{"compound": "BaCaMgSb2", "space_group": "Cmc21", "method": "r2SCAN+rVV10", "band-gap shift per unit pressure [meV/GPa]": -80.8, "calculated bandgap volume deformation potential αV [eV]": 2.97, "calculated dE_g^dir/d ln V [eV]": 2.70, "modulus of hydrostatic compression [GPa]": 36.8}
{"compound": "Na2V(SO4)F3", "space_group": "P-1", "method": "r2SCAN+U", "band-gap shift per unit pressure [meV/GPa]": -22.2, "calculated bandgap volume deformation potential αV [eV]": 1.15, "calculated dE_g^dir/d ln V [eV]": 0.16, "slope of ln(magnetic moment) vs. ln(volume)": 0.06, "modulus of hydrostatic compression [GPa]": 51.9}
{"compound": "Ca3ScRhO6", "space_group": "R-3c", "method": "r2SCAN meta-GGA", "band-gap shift per unit pressure [meV/GPa]": 13.4, "calculated bandgap volume deformation potential αV [eV]": -1.77, "calculated dE_g^dir/d ln V [eV]": -2.01, "modulus of hydrostatic compression [GPa]": 132}
{"compound": "NaBa3Y3Si6O20", "space_group": "Ama2", "method": "r2SCAN meta-GGA", "band-gap shift per unit pressure [meV/GPa]": 44.9, "calculated bandgap volume deformation potential αV [eV]": -4.24, "calculated dE_g^dir/d ln V [eV]": -4.11, "modulus of hydrostatic compression [GPa]": 94.5}
{"compound": "Cu2Pt(NH3)2(CN)6", "space_group": "P-3m1", "method": "r2SCAN+rVV10", "band-gap shift per unit pressure [meV/GPa]": 70.0, "calculated bandgap volume deformation potential αV [eV]": -1.27, "calculated dE_g^dir/d ln V [eV]": -1.27, "modulus of hydrostatic compression [GPa]": 18.2}
{"compound": "Ca2PdO4", "space_group": "Pbam", "method": "r2SCAN meta-GGA", "band-gap shift per unit pressure [meV/GPa]": 0.3, "calculated bandgap volume deformation potential αV [eV]": -0.04, "calculated dE_g^dir/d ln V [eV]": -0.54, "modulus of hydrostatic compression [GPa]": 125}
{"compound": "C16H10N4", "space_group": "P-1", "method": "r2SCAN+rVV10", "band-gap shift per unit pressure [meV/GPa]": -86.5, "calculated bandgap volume deformation potential αV [eV]": 1.01, "calculated dE_g^dir/d ln V [eV]": 1.01, "modulus of hydrostatic compression [GPa]": 11.6}
{"compound": "cinnabar (HgS)", "space_group": "P3221", "method": "r2SCAN+rVV10", "band-gap shift per unit pressure [meV/GPa]": -168, "calculated bandgap volume deformation potential αV [eV]": 4.09, "calculated dE_g^dir/d ln V [eV]": 3.87, "modulus of hydrostatic compression [GPa]": 24.3, "expt.": "bulk modulus = 19.4 GPa (cinnabar, powder, compressibility data)"}
{"compound": "CaPdF4", "space_group": "I4/mcm", "method": "r2SCAN meta-GGA", "band-gap shift per unit pressure [meV/GPa]": 4.4, "calculated bandgap volume deformation potential αV [eV]": -0.37, "calculated dE_g^dir/d ln V [eV]": -0.37, "modulus of hydrostatic compression [GPa]": 84.9}
{"compound": "layered antiperovskite Li7O2Br3", "space_group": "I4/mmm", "method": "r2SCAN meta-GGA", "band-gap shift per unit pressure [meV/GPa]": 154, "calculated bandgap volume deformation potential αV [eV]": -5.93, "modulus of hydrostatic compression [GPa]": 38.6}
{"compound": "Ca2MgS3", "space_group": "P-3m1", "method": "r2SCAN meta-GGA", "band-gap shift per unit pressure [meV/GPa]": -36.0, "calculated bandgap volume deformation potential αV [eV]": 2.40, "calculated dE_g^dir/d ln V [eV]": 1.07, "modulus of hydrostatic compression [GPa]": 66.5}
{"compound": "KZnBr3·2H2O", "space_group": "P21/c", "method": "r2SCAN meta-GGA", "band-gap shift per unit pressure [meV/GPa]": 79.7, "calculated bandgap volume deformation potential αV [eV]": -1.11, "calculated dE_g^dir/d ln V [eV]": -1.11, "modulus of hydrostatic compression [GPa]": 14.0}
{"compound": "SrCaMnO4", "space_group": "I4mm", "method": "r2SCAN+U", "band-gap shift per unit pressure [meV/GPa]": 31.4, "calculated bandgap volume deformation potential αV [eV]": -4.60, "calculated dE_g^dir/d ln V [eV]": -4.60, "slope of ln(magnetic moment) vs. ln(volume)": 0.40, "modulus of hydrostatic compression [GPa]": 146}
{"compound": "CoSi", "space_group": "Pnma", "method": "r2SCAN meta-GGA", "band-gap shift per unit pressure [meV/GPa]": -18.7, "calculated bandgap volume deformation potential αV [eV]": 3.52, "calculated dE_g^dir/d ln V [eV]": 1.19, "slope of ln(magnetic moment) vs. ln(volume)": 2.75, "modulus of hydrostatic compression [GPa]": 188, "expt.": "CoSi (P213): bulk modulus = 207 GPa"}
{"compound": "Eu2H3Cl", "space_group": "P-3m1", "method": "r2SCAN meta-GGA", "band-gap shift per unit pressure [meV/GPa]": -65.3, "calculated bandgap volume deformation potential αV [eV]": 2.85, "calculated dE_g^dir/d ln V [eV]": 2.82, "slope of ln(magnetic moment) vs. ln(volume)": 0.00, "modulus of hydrostatic compression [GPa]": 43.6}
{"compound": "Ag3P2O7", "space_group": "Imma", "method": "r2SCAN meta-GGA", "band-gap shift per unit pressure [meV/GPa]": -22.5, "calculated bandgap volume deformation potential αV [eV]": 1.35, "calculated dE_g^dir/d ln V [eV]": 1.35, "slope of ln(magnetic moment) vs. ln(volume)": 0.66, "modulus of hydrostatic compression [GPa]": 59.9}
{"compound": "Na2Ga2GeS6", "space_group": "Fdd2", "method": "r2SCAN meta-GGA", "band-gap shift per unit pressure [meV/GPa]": 74.4, "calculated bandgap volume deformation potential αV [eV]": -2.01, "calculated dE_g^dir/d ln V [eV]": -2.01, "modulus of hydrostatic compression [GPa]": 27.1}
{"compound": "Ca2SiSe4", "space_group": "P21/m", "method": "r2SCAN+rVV10", "band-gap shift per unit pressure [meV/GPa]": -83.8, "calculated bandgap volume deformation potential αV [eV]": 3.35, "calculated dE_g^dir/d ln V [eV]": -0.02, "modulus of hydrostatic compression [GPa]": 39.9}
{"compound": "YP7", "space_group": "P21/c", "method": "r2SCAN meta-GGA", "band-gap shift per unit pressure [meV/GPa]": -29.1, "calculated bandgap volume deformation potential αV [eV]": 1.83, "calculated dE_g^dir/d ln V [eV]": 0.97, "modulus of hydrostatic compression [GPa]": 63.0}
{"compound": "LaTiF6", "space_group": "Immm", "method": "r2SCAN+U", "band-gap shift per unit pressure [meV/GPa]": -12.3, "calculated bandgap volume deformation potential αV [eV]": 0.97, "calculated dE_g^dir/d ln V [eV]": 0.92, "slope of ln(magnetic moment) vs. ln(volume)": 0.04, "modulus of hydrostatic compression [GPa]": 78.2}
{"compound": "C10H10CdCl2N2", "space_group": "P21/c", "method": "r2SCAN+rVV10", "band-gap shift per unit pressure [meV/GPa]": -30.9, "calculated bandgap volume deformation potential αV [eV]": 0.41, "calculated dE_g^dir/d ln V [eV]": -0.58, "modulus of hydrostatic compression [GPa]": 13.4}
{"compound": "CuCrSe2", "space_group": "R3m", "method": "r2SCAN meta-GGA", "band-gap shift per unit pressure [meV/GPa]": 1.7, "calculated bandgap volume deformation potential αV [eV]": -0.14, "calculated dE_g^dir/d ln V [eV]": -1.91, "slope of ln(magnetic moment) vs. ln(volume)": 0.61, "modulus of hydrostatic compression [GPa]": 82.3}
{"compound": "Rb3HTe", "space_group": "Pm-3m", "method": "r2SCAN+rVV10", "band-gap shift per unit pressure [meV/GPa]": 59.9, "calculated bandgap volume deformation potential αV [eV]": -0.96, "calculated dE_g^dir/d ln V [eV]": -3.38, "modulus of hydrostatic compression [GPa]": 16.0}
{"compound": "BiAlCl6", "space_group": "P21/c", "method": "r2SCAN+rVV10", "band-gap shift per unit pressure [meV/GPa]": -106, "calculated bandgap volume deformation potential αV [eV]": 0.97, "calculated dE_g^dir/d ln V [eV]": 0.95, "modulus of hydrostatic compression [GPa]": 9.2}